DFT results

Q: What does r²SCAN give for PbZr$_{2}$HfO$_{8}$ (I$\bar{4}$2m) (remark: doubtful: the cell and its end members may not have kept one structure)?
A: The energy of mixing from Zr3PbO8 and Hf3PbO8 in the I-42m structure is -1.014 meV/atom.

Task: estimate the LDA result for ordered Mg$_{0.25}$Cd$_{0.75}$O (Pmmm).
Answer: density of states within about 0.2 eV of the Fermi level 0.091 states/eV per atom

Task: estimate the MS2 result for ordered Si$_{0.5}$Ge$_{0.5}$ (Fmmm) (3 GPa).
Answer: volume 22 Å³ per atom

Q: What does PET-MAD-S 1.6 (machine-learned potential) give for Ti2Au2CuZnAl2 (P-4m2)?
A: The lowest optical phonon at the zone centre (negative if imaginary) is -33.62 cm⁻¹.

Task: estimate the HSE06 result for Mo$_{3}$Nb$_{2}$Ta (P4/mmm).
Answer: formation energy -0.2 eV per atom

Q: What does PET-OMAD-S (machine-learned potential) give for B1 CaO?
A: The bulk modulus is 110 GPa.
Experimentally, CaO (Fm-3m) has a bulk modulus of 113 GPa.

Task: estimate the PET-OMat-S (machine-learned potential) result for SbRh$_{3}$ (Pm$\bar{3}$m) ((001)-plane biaxial strain: +1.2%).
Answer: energy relative to the unstrained cell 4.066 meV/atom and mean in-plane stress, positive in tension 3.531 GPa

Q: What does r²SCAN give for zinc-blende CdTe (F-43m) (+4.5% uniaxial strain along [110])?
A: The density is 5.583 g/cm³, the mean distance to the nearest neighbour is 2.842 Å, the shortest distance from Cd to its first shell of neighbours is 2.842 Å, the longest distance from Cd to its first shell of neighbours is 2.867 Å and the mean transverse strain is -1.555 %.
Experimentally, unstrained CdTe (F-43m) has a density of 5.85 g/cm³ (polycrystal, hot-pressed).